crystal & symmetry & system & measured & method & remark & result \\
\hline
trigonal WTaAl$_{10}$ & P312 & - & - & PET-OMat-S (machine-learned potential) & - & volume 15.8 Å3/atom \\
CsBeBrCl2 & Cc & - & - & PBEsol & - & low-frequency dielectric constant 5.4 \\
CaMgZn2Al2 & P-3m1 & - & - & WC & - & volume 19.5 Å3/atom \\
BaCa2PAs & P4mm & - & - & DD-r2SCANH & - & calculated minimum direct band gap 3.012 eV \\
w-BN & - & -0.5% biaxial strain in the (11-20) plane & unstrained BN (P63/mmc): thermal conductivity = 4.8 W/(m K) (along c, 295 K, time-domain thermoreflectance); unstrained BN (cubic, F-43m): thermal conductivity = 749 W/(m K) (300 K); unstrained BN (hexagonal, P63/mmc): thermal conductivity = 390 W/(m K) (in the basal plane, 298 K, bulk) & PET-OMat-S (machine-learned potential) & - & mean κ$_{lat}$ (T = 300 K) 655.0 W/m-K; κ$_{L}$ (⊥ c, 300 K) 672.2 W/m-K; κ$_{L}$ along the c axis at 300 K 620.4 W/m-K; directionally averaged lattice thermal conductivity at 300 K without isotope scattering 1215 W/m-K \\
PbPtO4 & Cmmm & - & - & mBEEF & - & E$_{f}$ -0.78 eV/atom \\
ceria (CeO$_{2}$) & Fm-3m & - & volume = 13.18 Å³/atom (298 K, diffraction) & PET-OMat-S+D3(BJ) (machine-learned potential) & - & volume 13.4 Å3/atom \\
rhombohedral MgAl$_{2}$O$_{4}$ & R3m & - & - & DD-RSH-CAM & - & calculated minimum direct band gap 8.738 eV \\
La2O2S & Pnnm & - & La2O2S (P-3m1): volume = 19.70 Å³/atom (diffraction) & r2SCAN & - & volume 19.9 Å3/atom \\
trigonal Ba$_{2}$H$_{3}$Br & P-3m1 & +4.5% shear strain between [11-20] and [1-100] & - & HSE06 & - & calculated minimum direct band gap 3.373 eV \\
rhombohedral ordered ScP$_{0.5}$As$_{0.5}$ & R-3m & - & - & LDA & - & volume 18.4 Å3/atom \\
Hf5ZrO3 & P31m & - & - & optB88-vdW+SOC & - & N(E) within ~0.2 eV of E$_{F}$ 0.256 states/eV per atom \\
cubic Ca$_{2}$Ir & Fm-3m & - & - & PBEsol & - & N(E) within ~0.2 eV of E$_{F}$ 0.800 states/eV per atom; average electron speed at the Fermi level 3.854 10⁵ m/s; G$_{H}$ 21.05 GPa; modulus of elasticity (Hill average) 55.67 GPa; c$_{11}$ 107.0 GPa; c$_{12}$ 24.72 GPa \\
tetragonal ScZrN$_{2}$ & P4/mmm & - & - & r2SCAN & - & N(E) within ~0.2 eV of E$_{F}$ 0.215 states/eV per atom; average electron speed at the Fermi level 8.928 10⁵ m/s \\
Mg2Au4Se3S5 & P1 & - & - & PET-OMat-S (machine-learned potential) & - & G$_{H}$ 24.15 GPa; modulus of elasticity (Hill average) 62.88 GPa; ω$_{max}$(Γ) of the simulation cell 342.1 cm-1; mixing enthalpy with respect to I41/a MgAu$_{2}$Se$_{4}$ and I41/a MgAu$_{2}$S$_{4}$ 2.235 meV atom⁻¹; Poisson's ratio (Voigt–Reuss–Hill average) 0.302; longitudinal wave velocity of the polycrystalline aggregate 3.492 km/s \\
monoclinic ordered Cd$_{2}$Ta$_{0.5}$Nb$_{0.5}$N$_{3}$ & C2 & - & - & HSE06 & - & volume 14.7 Å3/atom \\
trigonal SrScZn$_{2}$Ga$_{2}$ & P-3m1 & - & - & SevenNet-l3i5 (machine-learned potential) & without LO-TO splitting & ω$_{max}$(Γ) 193 cm-1 \\
In2Ga2P3Sb & R3m & - & - & PBEsol & without LO-TO splitting & ω$_{max}$(Γ) 353 cm-1 \\
rhombohedral SrNiAuGa & R3m & - & - & r2SCAN+rVV10 & - & E$_{f}$ -0.45 eV/atom \\
tetragonal LaAgGa$_{6}$ & P4/mmm & - & - & PBEsol & - & lowest zone-center optical phonon frequency (negative if imaginary) 39.88 cm-1; phonon contribution to the basal-plane electrical resistivity at 300 K 17.55 μΩ-cm; phonon-induced electrical resistivity in the c direction at 300 K 29.81 μΩ-cm; electron-phonon mass enhancement parameter λ 0.342; electron mean free path (EMFP) at 300 K 11.77 nm \\
rhombohedral PdPtCl$_{6}$ & R-3 & - & - & PBEsol & - & volume 20.7 Å3/atom \\
hexagonal Ru$_{5}$Pt$_{3}$ & P-6m2 & - & - & PET-OMAD-S (machine-learned potential) & - & lowest zone-center optical phonon frequency (negative if imaginary) 23.86 cm-1 \\
GeSiO4 & Cmmm & - & - & r2SCAN & without LO-TO splitting & ω$_{max}$(Γ) 906 cm-1 \\
Sr2Mg2Zn2Si3Ge & C2 & - & - & PBEsol & - & N(E) within ~0.2 eV of E$_{F}$ 0.273 states/eV per atom; G$_{H}$ 38.37 GPa; modulus of elasticity (Hill average) 94.94 GPa; Poisson's ratio (Voigt–Reuss–Hill average) 0.237; longitudinal wave velocity of the polycrystalline aggregate 5.175 km/s; v$_{t}$ (polycrystal) 3.038 km/s \\
Ca2AuSi & Fm-3m & - & - & HSE06 & - & volume 23.6 Å3/atom \\
cubic Mg$_{2}$C & Fm-3m & - & - & HSE06 & - & E$_{f}$ 0.21 eV/atom \\
orthorhombic MnIr & Pmma & - & - & HSE06 & not the ground state; doubtful & N(E) within ~0.2 eV of E$_{F}$ 0.530 states/eV per atom; average electron speed at the Fermi level 5.332 10⁵ m/s \\
cubic SnI$_{4}$ & P-43m & - & SnI4 (Pa-3): volume = 46.07 Å³/atom (diffraction) & HSE06+D3 & - & volume 53.7 Å3/atom \\
Mo3N2 & R-3c & - & - & PBEsol & - & volume 11.1 Å3/atom \\
orthorhombic Sr$_{2}$Pd$_{2}$FeRuGe$_{4}$ & C222 & - & - & PBEsol & - & calculated energy band gap 0.00 eV \\
Nb2O5 & C2/m & - & Nb2O5 (P2/m): Poisson's ratio = 0.32 (polycrystal, 295 K, sonic resonance) & PBEsol & - & Poisson's ratio (Voigt–Reuss–Hill average) 0.334; longitudinal wave velocity of the polycrystalline aggregate 5.082 km/s; v$_{t}$ (polycrystal) 2.539 km/s; Debye temperature (elastic) 326.4 K \\
tetragonal ordered Mg$_{0.2}$Cd$_{0.4}$Hg$_{0.4}$Se & I-4m2 & - & - & r2SCAN & - & calculated energy band gap 0.51 eV \\